Computed values

SnO₂ [P3̄m1, No. 164] by LDA => computed lowest direct bandgap 1.674 eV; vs observed: SnO2 (P42/mnm): band gap 3.6 eV (300 K, optical)
InBi, (100) film, about 7 Å thick by GGA-PBE => density of states within about 0.2 eV of the Fermi energy 0.603 states/eV per atom
Zr₂Nb₃Si₂N₃ [Cm, No. 8] by MACE-MPA-0 (machine-learned potential) => G_VRH 56.87 GPa, Young's modulus E in the Hill approximation 153.5 GPa, maximum zone-centre vibrational frequency of the computational cell 479.8 cm⁻¹
PtIr(112̄0) surface [R3̄m, No. 166], 6.9 Å film by GGA-PBEsol => average nearest-neighbor distance ⟨dNN⟩ 2.622 Å, geometric slab thickness excluding atomic radii 5.414 Å, shortest interatomic distance 2.565 Å
Pt₂Pd₄GeSi₂ [Amm2, No. 38] by GGA-PBE => E_f -0.60 eV per atom
TiNbO₄ [P4̄2₁m, No. 113] by LDA => density of states within about 0.4 eV of the Fermi energy 0.514 states/eV per atom
TiNbC₂ [P4/mmm, No. 123], neutral vacancy on the niobium sublattice (VNb), 32-atom cell by GGA-PBEsol => mean outward relaxation of the nearest neighbours around the defect 0.033 Å, maximum host-atom displacement 0.051 Å
Ni₂B [I4/mcm, No. 140], neutral vacancy on the boron sublattice (VB), 24-atom cell, B-rich by GGA-PBE => formation enthalpy 1.21 eV